At the MACE-MPA-0 (machine-learned potential) level, TiVWGe₆ [P2] (ε_[010] = +1.2%, uniaxial) shows a total energy per atom referenced to zero strain of 1.895 meV atom⁻¹ and an applied uniaxial stress (σ > 0 for tension) of 3.293 GPa. At the GGA-PBEsol level, platinum dibismuthide [P31m] (-3% (0001) biaxial strain) shows an average volume per atom of 25.0 A^3/atom. When unstrained PtBi2 (Pa-3) is measured, the volume is 25.08 Å³/atom (diffraction).